First-principles data

With HSEsol, we obtain for orthorhombic As2 K2 Pd1 (Cmcm) a computed band gap of 1.58 eV.
Calculations on Al3B2P5O20 (P1) with r2SCAN yield a theoretical density of 2.47 g/cm3, a formation energy ΔEcp relative to the most competing phases of 17 meV/atom and a cohesive energy of 5.92 eV atom⁻¹.
In the lab, CuInS2 (chalcopyrite, I-42d) shows a band gap of 1.53 eV (single crystal, 300 K, spectroscopic ellipsometry). Calculations on CuInS2 (Pna21) with HSE06 yield a computed band gap of 1.24 eV.
Calculations on Ag3IBr2 (Pmmm) with r2SCAN+rVV10 yield a theoretical density of 6.74 g/cm3 and a cohesive energy of 2.69 eV atom⁻¹.
Calculations on cubic Ag1 Rh1 Sm2 (Fm-3m) with PBE (remark: 4f moments left out) yield a magnetic moment per atom of 0.00 μB per atom.
With r2SCAN, we obtain for cubic F4 Pa1 (P213) a cell volume per atom of 15.2 Å3/atom.
With r2SCAN+rVV10, we obtain for PbCdCl4 (I41/amd) a magnetic moment per atom of 0.00 μB per atom.
With r2SCAN, we obtain for RbMnP (P4/nmm) a cell volume per atom of 24.8 Å3/atom.
With r2SCAN, we obtain for cubic C7 Ta8 (Fm-3m) (spin-paired calculation) a cell volume per atom of 11.7 Å3/atom.
With DD-RSH-CAM with spin-orbit coupling, we obtain for cubic Br6 Mg1 Ra1 Rb2 (Fm-3m) a computed bandgap difference (lowest direct − fundamental, DD-RSH-CAM) of 0.00 eV.
With r2SCAN, we obtain for monoclinic S1 Se1 Y1 (P21/c) a theoretical density of 5.07 g/cm3, a formation energy ΔEcp relative to the most competing phases of 76 meV/atom and a cohesive energy of 5.07 eV atom⁻¹.
With HSE06, we obtain for Ra2AuAs (Fm-3m) a computed lowest direct bandgap of 1.21 eV.